With r2SCAN with HSE06 band edges, we obtain for an O_{i} center in trirutile MgTa2O6 (remark: further charges may be stable) an ε(0/−) − E_v of 2.55 eV, an E_c − ε(0/−) of 1.85 eV, an ε(−/2−) − E_v of 2.57 eV and an E_c − ε(−/2−) of 1.84 eV.
Calculations on a Ti_{Bi} center in sillenite Bi12TiO20 with r2SCAN with HSE06 band edges (remark: further charges may be stable) yield a zero-phonon transition energy for hole capture by the q = 0 defect of 2.93 eV, a relaxation energy E_rel (hole capture, initial charge 0) of 0.99 eV, an avg. phonon energy (h⁺ capture at q = 0) of 65 meV, a lower limit on the Huang–Rhys factor for hole capture by a center of charge 0 of 15.2, a classical NMP hole-capture barrier (initial charge state 0) of 0.94 eV and a vertical emission energy for radiative hole capture by the 0 state of 1.94 eV.
Calculations on the (101) face of orthorhombic NdPS in Pnma, No. 62 (Nd-terminated, with Nd and S beneath, from the bulk band edges) with DFT-HSE06 (remark: 4f levels left out) yield a CBM depth below vacuum of 3.38 eV.
Calculations on the (0001) face of hexagonal TmIr3B2 in P6/mmm, No. 191 (terminated by half a plane of TmB2, with 3 Ir beneath) with DFT-r2SCAN yield an outward relaxation of surface Tm atoms relative to the slab center of -0.10 Å and an outward relaxation of surface B atoms relative to the slab center of -0.29 Å.
With DFT-r2SCAN, we obtain for the (010) surface of Sc5CP2 in Pbam (ending in Sc over P) a surface energy of 1.44 J/m².
Calculations on a C_{O}-Li_{i} pair in beta-Ga2O3 with DFT-r2SCAN (remark: C_O–Li_i(+5) may not be converged; the host may rearrange around C_O–Li_i(+5)) yield a pairing energy (energy cost of separating the pair) for C_{O}•••• + Li_{i}• -> (C_{O}-Li_{i})••••• of -1.51 eV.
Calculations on the (100) surface of ZnInVF6 in C2 (ending in half a plane of F over half a plane of F and F) with r2SCAN+U yield a position of filled surface states above the valence band edge of 0.14 eV and a mean tensile surface stress (τ_11 + τ_22)/2 of 0.1 N/m.
With DFT-r2SCAN, we obtain for the (100) face of monoclinic ScRe2O6 in P2_1/c, No. 14 (O-terminated, with Sc beneath and, on the other side, O-terminated, with Re beneath) a mean E_surf of 1.98 J/m² and a tensile surface stress averaged over both faces and all in-plane directions of 1.0 N/m.
Calculations on the (001) face of tetragonal CuIn2AsSe2 in I-4m2, No. 119 (terminated by half a plane of Cu, with Se beneath) with r2SCAN+rVV10 yield a mean tensile surface stress (τ_11 + τ_22)/2 of 0.2 N/m.
Calculations on the (101) face of tetragonal SmMn2Si2 in I4/mmm, No. 139 (Sm-terminated, with Mn beneath and, on the other side, Mn-terminated, with Si beneath) with DFT-r2SCAN yield a mean E_surf of 1.71 J/m² and a tensile surface stress averaged over both faces and all in-plane directions of 0.3 N/m.
Calculations on a Li_{Ca} center in orthorhombic ordered Sr2.5Ca0.5AlO4F in Fmm2, No. 42 with r2SCAN with HSE06 band edges (remark: further charges may be stable) yield a ZPL (e⁻ capture at q = 0) of 4.86 eV, a relaxation energy E_rel (electron capture, initial charge 0) of 1.45 eV, an average vibrational quantum for electron capture by a centre of charge 0 of 51 meV, a lower limit of the Huang-Rhys parameter for electron capture at q = 0 of 28.3, a classical barrier for nonradiative electron capture in the 0 charge state of 2.00 eV and a peak emission energy E_em for electron capture at charge 0 (if radiative) of 3.41 eV.
Calculations on Al as a dilute alloying solute in cubic NaLuPd6O8 in Pm-3, No. 200 with DFT-r2SCAN (remark: it replaces Pd; with a chemical potential of -0.17 eV for the replaced atom) yield a heat of solution with respect to the pure elemental solute of -4.36 eV.
With r2SCAN+rVV10 with HSE06 band edges, we obtain for a V_{Te} center in wurtzite ZnTe in P6_3mc, No. 186 (remark: further charges may be stable) an ε(2+/0) − E_v of 0.76 eV, an E_c − ε(2+/0) of 1.58 eV, an ε(0/2−) − E_v of 1.46 eV and an E_c − ε(0/2−) of 0.88 eV.
With DFT-r2SCAN, we obtain for In as a dilute alloying solute in trigonal Mo2C in P-31m, No. 162 (remark: it replaces Mo; with a chemical potential of -0.02 eV for the replaced atom) a heat of solution with respect to the pure elemental solute of 2.30 eV.
With DFT-r2SCAN, we obtain for tetragonal WSi2 in I4/mmm, No. 139 an atomic volume of 13.4 Å³/atom. Experiment gives it a volume of 13.48 Å³/atom (diffraction).
With r2SCAN with HSE06 band edges, we obtain for a V_{O} center in cubic double perovskite Ba2MgWO6 (under the most favorable growth conditions for the defect) (remark: further charges may be stable) a formation energy with the Fermi level at midgap of -0.63 eV.
With DFT-HSE06, we obtain for a Sn_{Ge}-O_{i} pair in zinc-blende Si0.5Ge0.5 (ordered alloy phase) (remark: Sn_Ge–O_i(0) can rearrange into a lower defect) a magnetic moment (q = 0) of 0 Bohr magnetons.
Calculations on rhombohedral PdTe in R-3m, No. 166 with r2SCAN+rVV10 yield an atomic volume of 22.6 Å³/atom. As measured, PdTe (P63/mmc) has a volume of 21.17 Å³/atom (diffraction).
Calculations on tetragonal LaBiOS2 in P4/nmm, No. 129 with DFT-HSE06 yield a calculated monolayer band gap of 1.34 eV.
With DFT-r2SCAN, we obtain for the (210) surface of V4SiSe4S4 in F-43m (ending in Se (out of VSe) over S (out of SeS2), V, SeS (out of SeS2), V (out of VSe) and Si, from the bulk band edges) an IP of 5.33 eV.
Calculations on the (100) surface of TaSiAs in P4/nmm (ending in half a plane of TaSiAs over TaSiAs) with DFT-r2SCAN yield an electron work function of 4.69 eV.
Calculations on the (001) surface of SrCu9Sn4 in I4/mcm (ending in Sr over 2 Cu) with DFT-r2SCAN yield an electron work function of 2.59 eV.
Calculations on a dilute Sb solute in LaB2C2 in P4/mbm with DFT-r2SCAN (remark: it replaces La) yield an enthalpy of solution at saturation of 5.26 eV and a change in volume on solute incorporation of 2.4 Å³ per solute atom.
With DFT-r2SCAN, we obtain for Cu as a dilute alloying solute in orthorhombic Ti9Se2 in Pbam, No. 55 (remark: it replaces Se; with a chemical potential of -2.82 eV for the replaced atom) a heat of solution with respect to the pure elemental solute of 0.16 eV.